Simulation summary

According to HLE17, Fe<sub>2</sub>BiNbO<sub>6</sub> (space group R3, No. 146) has a largest single-site spin moment (m<sub>max</sub>) of 3.633 Bohr magnetons.
At the r2SCAN level, double perovskite strontium aluminum niobate ((001) in-plane biaxial strain of +3%) shows a m<sub>e</sub>* of 1.02 mₑ.
At the rigid-ion Morse (force field) level, Li<sub>2</sub>BaSnO<sub>4</sub> (space group I-42m, No. 121) shows a single-crystal elastic constant C44 of 10.19 GPa, a Poisson's ratio (Hill) of 0.362, a polycrystalline longitudinal sound velocity of 4.424 km s⁻¹, an isotropic aggregate V<sub>S</sub> of 2.059 km s⁻¹ and a Debye temperature Θ<sub>D</sub> from the average sound velocity of 287.1 K.
According to r2SCAN, W3Si2 (space group P4/mbm) (-1% biaxial strain in the (001) plane) (remark: doubtful) has a mean density of states in a window of roughly ±0.2 eV centred on E<sub>F</sub> of 0.443 states/eV per atom.
At the PBEsol level, Nb<sub>2</sub>Ag (space group P4/nmm, No. 129) shows a mean density of states in a window of roughly ±0.2 eV centred on E<sub>F</sub> of 0.824 states/eV per atom.
At the HSE06 level, ZnNiO<sub>2</sub> (space group R3m, No. 160) (AFM ↑↓↑↓) shows a net magnetization of 0.00 μB/atom.
According to PBEsol, Cd<sub>5</sub>ZnSe<sub>5</sub>Te (space group P3, No. 143) has a formation energy per atom of -0.53 eV/atom.
At the PET-OMat-S (machine-learned potential) level, Ta<sub>2</sub>Mo<sub>9</sub> (space group C2/m, No. 12) (+0.75% shear, axes [001] and [010]) shows a total energy per atom referenced to zero strain of 0.259 meV atom⁻¹ and a σ<sub>shear</sub> of 0.667 GPa.
According to PBEsol+DMFT, RuCo3Ni2 (space group Amm2) has a maximum PM-phase persistent d-shell moment of 1.089 Bohr magnetons, a maximum short-time (τ = 0) d-shell moment of 1.708 Bohr magnetons and a m*/m<sub>band</sub> of 2.261.
According to rev-vdW-DF2, α-As2Te3 (space group C2/m) (+3% uniaxial strain along [001], other dimensions held) has a m<sub>e</sub>* of 0.18 mₑ. When unstrained As2Te3 (C2/m) is measured, the electron mass is 0.36 m_e (300 K).
At the HSE06 level, rock-salt cadmium monoxide ((110) in-plane biaxial strain of +1%) shows a calculated direct gap E<sub>g</sub>,dir of 2.151 eV, a total energy per atom referenced to zero strain of 1.762 meV atom⁻¹ and a mean in-plane stress (negative in compression) of 2.158 GPa. When unstrained CdO (Fm-3m) is measured, the smallest direct gap is 2.3 eV (approximate).
At the PBEsol level, Ti<sub>2</sub>Co<sub>3</sub>Ag<sub>2</sub> (space group R3m, No. 160) shows a net magnetization of 0.33 μB/atom.
According to SevenNet-0 (machine-learned potential), Ca4Co3Ir3Pb2 (space group R-3m) (+3% biaxial strain in the (0001) plane, other dimensions held) has a total energy per atom referenced to zero strain of 20.87 meV atom⁻¹ and a mean in-plane stress (negative in compression) of 5.285 GPa.
At the r²SCANh level, CdSc<sub>2</sub>SnO<sub>6</sub> (space group R3, No. 146) (+1% [0001] uniaxial strain, lateral dimensions fixed) shows a calculated E<sub>g</sub> of 4.05 eV.
At the HSE06+D3 level, CB4Cl6O (space group R3m) (at 1 GPa) (remark: doubtful: the result may have an error that comes from the set-up or the analysis) shows a m<sub>e</sub>* of 2.00 mₑ.
According to HSE06, UAsTe (space group I4/mmm, No. 139) has a mean density of states in a window of roughly ±0.2 eV centred on E<sub>F</sub> of 0.303 states/eV per atom, a spin polarization P close to the Fermi level of 29.52 % and a largest single-site spin moment (m<sub>max</sub>) of 2.083 Bohr magnetons. Experimentally, UAsTe (I4/mmm) has an ordered moment of 1.29 μB (for U, neutron diffraction).
According to HSE06, dihafnium sulfide (space group P6<sub>3</sub>/mmc, No. 194) (-2.4% [1-100] uniaxial strain, lateral dimensions fixed) has a calculated E<sub>g</sub> of 0.00 eV.
According to HSE06, Ta<sub>8</sub>Ni<sub>3</sub>Pt (space group I4/m, No. 87) (remark: doubtful: it includes the strain energy of another functional's geometry) has a formation energy per atom of -0.30 eV/atom.
According to PBEsol+D3, famatinite (Cu<sub>3</sub>SbS<sub>4</sub>) (+1% [001] uniaxial strain, lateral dimensions fixed) has a mean density of states in a window of roughly ±0.2 eV centred on E<sub>F</sub> of 0.219 states/eV per atom.
At the MACE-MPA-0 (machine-learned potential) level, Sr<sub>2</sub>CuPBi (space group P2<sub>1</sub>/m, No. 11) shows a minimum optical phonon frequency ω<sub>min</sub> at the Γ point (imaginary modes negative) of 35.00 1/cm.
At the PBEsol level, LaMnIn5 (space group P4/mmm) shows a volume of 23.6 Å3/atom.
At the HSE06+D3 level, SnPt<sub>2</sub>O<sub>6</sub> (space group C2/m, No. 12) (+1.5% shear, axes [001] and [010]) shows a mean nearest-neighbour distance of 2.017 Å, a minimum first-shell distance around O of 2.009 Å and a maximum first-shell O–neighbour separation r<sub>max</sub> of 2.098 Å.
According to PBEsol, K2S3 (space group Cmc21) (+0.8% uniaxial strain along [100]) has a unit-cell parameter a of 7.225 Å, a b lattice parameter of 9.974 Å, a c of 7.285 Å, a crystallographic density D<sub>x</sub> of 2.206 g/cm3, a mean nearest-neighbour distance of 2.506 Å and a minimum first-shell distance around K of 3.080 Å. When K2S3 (Cmc21) is measured, a = 7.309, b = 9.914, c = 7.473 Å (diffraction, on the paper's own axes). When unstrained K2S3 (Cmc21) is measured, the density is 2.14 g/cm³.
At the MACE-MPA-0 (machine-learned potential) level, IrCu<sub>4</sub>Ag (space group P3m1, No. 156) shows a single-crystal elastic constant C44 of 37.35 GPa, a Poisson's ratio (Hill) of 0.346, a polycrystalline longitudinal sound velocity of 4.307 km s⁻¹, an isotropic aggregate V<sub>S</sub> of 2.091 km s⁻¹ and a Debye temperature Θ<sub>D</sub> from the average sound velocity of 293.0 K.